{"formula": "monoclinic Ag2Al5Cu3", "sg": "C2/m", "xc": "PBEsol", "lattice constant a [Å]": 12.15, "lattice constant b [Å]": 4.134, "lattice constant c [Å]": 7.242, "density [g/cm³]": 5.982, "mean distance to the nearest neighbour [Å]": 2.493, "β of the conventional cell [°]": 124.3}
{"formula": "monoclinic AsGa6Sb5", "sg": "Cm", "case": "cadmium substituting for gallium (site 4 of 6), 1/18 substitution", "xc": "PBEsol", "lattice constant a [Å]": 14.16, "lattice constant b [Å]": 4.273, "lattice constant c [Å]": 12.15, "mean distance from the doped site to its 4 nearest neighbours [Å]": 2.731, "change in volume per atom [%]": 0.543}
{"formula": "GeSiO4", "sg": "P-421m", "case": "Ga substituting for Ge, 1 in 4", "xc": "PBEsol", "lattice constant a [Å]": 4.317, "lattice constant c [Å]": 5.608, "mean distance from the doped site to its 6 nearest neighbours [Å]": 1.938, "change in volume per atom [%]": 1.033}
{"formula": "Ge2S3Se", "case": "Te substituting for S (site 2 of 3) in a sheet, 1 in 18", "xc": "PBE", "lattice constant a [Å]": 3.510, "lattice constant b [Å]": 6.070, "height between the outermost atoms [Å]": 3.392, "mean distance from the doped site to its 3 nearest neighbours [Å]": 2.757, "change in area per atom [%]": 1.088}
{"formula": "hexagonal MoNbTe4", "sg": "P-6m2", "case": "tungsten substituting for molybdenum, 1/4 substitution", "xc": "rev-vdW-DF2", "lattice constant a [Å]": 3.605, "mean distance from the doped site to its 6 nearest neighbours [Å]": 2.746, "change in volume per atom [%]": 0.137}
{"formula": "triclinic CdMgO6Zn4", "sg": "P1", "case": "nitrogen substituting for oxygen (site 2 of 6), 1/12 substitution", "xc": "PBEsol", "lattice constant a [Å]": 3.281, "lattice constant b [Å]": 5.288, "lattice constant c [Å]": 8.743, "mean distance from the doped site to its 4 nearest neighbours [Å]": 1.980, "change in volume per atom [%]": -0.118}
{"formula": "ZrSi2-type hafnium digermanide", "xc": "PBEsol", "lattice constant a [Å]": 3.784, "lattice constant b [Å]": 14.73, "lattice constant c [Å]": 3.760, "density [g/cm³]": 10.26, "mean distance to the nearest neighbour [Å]": 2.672, "shortest distance between two atoms [Å]": 2.609, "lab value": "a = 3.815, b = 15.004, c = 3.78 Å (diffraction, on the paper's own axes)"}
{"formula": "trigonal HfSe2 (hafnium diselenide)", "sg": "P-3m1", "case": "bromine substituting for selenium, -0.5% biaxial strain in the (0001) plane, 1/18 doping", "xc": "PBE+D3(BJ)", "lattice constant a [Å]": 3.697, "lattice constant c [Å]": 6.122, "mean distance from the doped site to its 3 nearest neighbours [Å]": 2.798, "change in volume per atom [%]": 0.533}
{"formula": "monoclinic CdSeTeZn", "sg": "Cm", "xc": "r2SCAN", "lattice constant a [Å]": 22.58, "lattice constant b [Å]": 4.319, "lattice constant c [Å]": 7.493}
{"formula": "trigonal C2SiTa", "sg": "P3m1", "case": "gallium substituting for silicon (site 2 of 3), 1/12 substitution", "xc": "r2SCAN", "lattice constant a [Å]": 3.227, "lattice constant c [Å]": 16.35, "mean distance from the doped site to its 4 nearest neighbours [Å]": 2.050, "change in volume per atom [%]": 0.718}
{"formula": "cubic LaB6 (lanthanum hexaboride)", "sg": "Pm-3m", "case": "hafnium substituting for lanthanum, 1/4 substitution", "xc": "r2SCAN", "lattice constant a [Å]": 4.135, "change in volume per atom [%]": -1.269}
{"formula": "In2Al2AsSb3", "sg": "Pmm2", "xc": "r2SCAN", "lattice constant a [Å]": 4.406, "lattice constant b [Å]": 4.434, "lattice constant c [Å]": 12.46}